Computed values

r2SCANh run on tetragonal KNa2BP2 (space group I4/mmm) finished: volume = 26 Å³ per atom
PBEsol run on orthorhombic BaPd (space group Cmcm) finished: product of λ and the phonons' mean square energy = 7 meV², logarithmic mean energy of the phonons that couple = 7.5 meV
r²SCAN run on BiSn2Te2 (space group R-3m) finished: density = 7.07 g/cm³, energy above competing phases = 60 meV/atom, cohesive energy = 2.82 eV/atom, states at Fermi level = 0.05 per eV per atom
r2SCAN+rVV10 run on Ca2VN3 (space group Cmc21) finished: volume = 13 Å³ per atom [experimental value: Ca2VN3 (C2/c): volume = 14.09 Å³/atom (293 K, diffraction)]
r2SCAN+rVV10 run on hexagonal La3AgSiSe7 (space group P6_3) finished: density = 5.95 g/cm³, energy above competing phases = -46 meV/atom, cohesive energy = 4.98 eV/atom
r²SCAN run on monoclinic Ba5Hf3Sb2O15 (space group Cm), no spin finished: density = 7.60 g/cm³, cohesive energy = 6.14 eV/atom
r²SCAN run on orthorhombic ScMoB2 (space group Pnma) finished: net moment = 0.0 μB per atom
r2SCAN+rVV10 run on tetragonal BaPtH4 (space group P4/m) finished: density = 6.76 g/cm³, energy above competing phases = 148 meV/atom, cohesive energy = 3.45 eV/atom
vdW-DF-cx run on tetragonal KTl3F4 (space group P4mm) finished: density = 7.25 g/cm³, energy above competing phases = 17 meV/atom
phonons alone in PBEsol, at 300 K run on half-Heusler ZrNiBi finished: mean free path of electrons at 300 K = 2.6 nm
r2SCAN+rVV10 run on BaMg2SnGe (space group P4/nmm) finished: net moment = 0.0 μB per atom
r2SCAN, from the optical spectrum run on trigonal K2Ba2Pt (space group P-3m1), wavelength: 633, thickness: 10 finished: plasma energy of the free electrons = 3.06 eV
r²SCAN run on tetragonal RbVTeO6 (space group P4_1) finished: net moment = 0.0 μB per atom
r²SCAN run on cubic AuInBi (space group F-43m) finished: volume = 27 Å³ per atom
HSE06 run on ZnSiP2 (space group P-4m2) finished: theoretical least direct gap = 1.46 eV [experimental value: ZnSiP2 (I-42d): smallest direct gap = 3.03 eV (80 K, thermoreflection)]
HSE06 run on rhombohedral Na4HgP2 (space group R-3m) finished: theoretical band gap = 1.6 eV
vdW-DF3-opt2 run on LiI·H2O (space group Pmm2) finished: volume = 16 Å³ per atom
r²SCAN run on orthorhombic TbTl (space group Cmcm) (remark: 4f moments left out) finished: net moment = 0.0 μB per atom
r²SCAN run on tetragonal ZrNiPd2 (space group I4/mmm) finished: net moment = 0.0 μB per atom
HSE06 run on Tl2CaO2 (space group R-3m) finished: volume = 20 Å³ per atom
r2SCAN+rVV10 run on rhombohedral K2AgBiCl6 (space group R3) finished: energy of formation = -1.6 eV per atom
r²SCAN run on hexagonal ScCd3 (space group P6_3/mmc) finished: volume = 21 Å³ per atom [experimental value: volume = 21.05 Å³/atom (diffraction)]
r2SCAN+rVV10 run on monoclinic Rb3Hg3Cl5 (space group P2/m) finished: density = 4.52 g/cm³, cohesive energy = 2.41 eV/atom
phonons alone in PBEsol, at 300 K run on trigonal ScTi2N3 (space group P-3m1) finished: mean free path of electrons at 300 K = 5.6 nm